DFT results

monoclinic CuNi(OH)2F2 (P21); r2SCAN+rVV10; crystal density 4.76 g/cm3; energy above the convex hull of competing phases -18 meV per atom; cohesive energy of the solid 4.13 eV atom⁻¹
orthorhombic SbTeO5F (Imma); r²SCAN; crystal density 4.39 g/cm3; energy above the convex hull of competing phases 44 meV per atom; cohesive energy of the solid 3.77 eV atom⁻¹
monoclinic NbV3O4 (P2); r2SCAN+U; volume per atom 10.3 A^3/atom
cubic MgRh3H (Pm-3m); r²SCAN; crystal density 9.34 g/cm3; energy above the convex hull of competing phases 29 meV per atom; cohesive energy of the solid 4.32 eV atom⁻¹; Fermi-level density of states 0.48 per eV per atom
ReO3-type scandium(III) fluoride, compare: structure; LDA; LDA equilibrium volume 15.68 A^3/atom; LDA-calculated formation enthalpy ΔHf at 0 K -4.174 eV atom⁻¹; vs lab value: volume = 16.15 Å³/atom (300 K, diffraction), formation enthalpy = -1629.2 kJ/mol, or -4.2214 eV/atom (298 K)
monoclinic PtBr4 (platinic bromide) (P2/c); r2SCAN+rVV10; crystal density 6.22 g/cm3; energy above the convex hull of competing phases 7 meV per atom; cohesive energy of the solid 2.72 eV atom⁻¹; vs lab value: PtBr4 (Pbca): cohesive energy = 2.43 eV per atom (heats of formation)
2H delafossite AuAlO2; r2SCAN+rVV10; volume per atom 11.0 A^3/atom
tetragonal FeNi2Ir (P4/mmm); GGA-PBE; crystal density 12.45 g/cm3; energy above the convex hull of competing phases 30 meV per atom; cohesive energy of the solid 5.49 eV atom⁻¹; Fermi-level density of states 0.77 per eV per atom
tetragonal Cs2InCl5 (P4/mmm); r2SCAN+rVV10; magnetic moment per atom 0.00 μB per atom
tetragonal Ag2TcI2Cl4 (I4/mmm); r2SCAN+rVV10; enthalpy of formation -0.57 eV atom⁻¹
monoclinic Li7B2N4(N3) (Cm); r²SCAN; volume per atom 11.2 A^3/atom
rhombohedral YCuS2 (R-3m); r2SCAN+rVV10; crystal density 4.79 g/cm3; energy above the convex hull of competing phases 171 meV per atom; cohesive energy of the solid 5.11 eV atom⁻¹
monoclinic Na2Ca3Sb4 (P21/c); HSE; theoretical Eg^dir 1.20 eV
GdMg7 (Fm-3m); r²SCAN; crystal density 2.77 g/cm3; energy above the convex hull of competing phases 59 meV per atom; cohesive energy of the solid 1.99 eV atom⁻¹; Fermi-level density of states 0.32 per eV per atom
rhombohedral Hg2PtF6 (R-3); HSE; magnetic moment per atom 0.00 μB per atom
tetragonal RbBiOF2 (P4/nmm); r²SCAN; theoretical Eg^dir 3.91 eV
hexagonal KSe (dipotassium diselenide) (P-62m); HSE; theoretical Eg^dir 2.22 eV
trigonal Hf2ZrTe2S4 (P-3m1); r2SCAN+rVV10; enthalpy of formation -1.52 eV atom⁻¹
monoclinic PtBrCl (Cm); HSE; theoretical energy gap 2.04 eV
cubic lutetium dihydride; r²SCAN; volume per atom 10.4 A^3/atom; vs lab value: volume = 10.62 Å³/atom (diffraction)
tetragonal SrCd2Si2 (I4/mmm); PBEsol, quasi-harmonic to first order; direction-averaged linear CTE at 300 K from PBEsol 17.4 ppm/K; mode-averaged Grüneisen parameter at 300 K calculated with the PBEsol functional 1.74; a-axis thermal expansion coefficient at 300 K (PBEsol) 14.6 ppm/K; PBEsol thermal expansion coefficient of lattice parameter b at T = 300 K 14.6 ppm/K; CTE ∥ c at 300 K (PBEsol) 23.0 ppm/K
triclinic Tl4InAs3 (P1), without spin polarization; r2SCAN+rVV10; volume per atom 28.1 A^3/atom
BaThF6 (Cm); r²SCAN; volume per atom 14.9 A^3/atom
orthorhombic YBO3 (yttrium orthoborate) (P212121); r²SCAN; magnetic moment per atom 0.00 μB per atom
orthorhombic NiSO4 (nickel sulphate) (Cmcm); r2SCAN+U; magnetic moment per atom 0.00 μB per atom
CsNaV2O6 (I4/mmm); r²SCAN; enthalpy of formation -2.50 eV atom⁻¹
monoclinic Na3Au2O4F (C2/m); r²SCAN; enthalpy of formation -1.29 eV atom⁻¹
tetragonal NaCa4SnSi2 (I4/mcm); r²SCAN; volume per atom 28.4 A^3/atom
orthorhombic Cs2Hg3Te4 (Pbcn), without spin polarization; r2SCAN+rVV10; crystal density 6.73 g/cm3; cohesive energy of the solid 2.15 eV atom⁻¹
Hf2SnO6 (P2/c); r²SCAN; crystal density 9.24 g/cm3; cohesive energy of the solid 6.78 eV atom⁻¹
orthorhombic Cr2SiO4 (chromous orthosilicate) (Fddd), without spin polarization; r2SCAN+U; crystal density 4.43 g/cm3; Fermi-level density of states 0.664 per eV per atom
Li6BeMoO6F2 (Fm-3m); r²SCAN; volume per atom 7.6 A^3/atom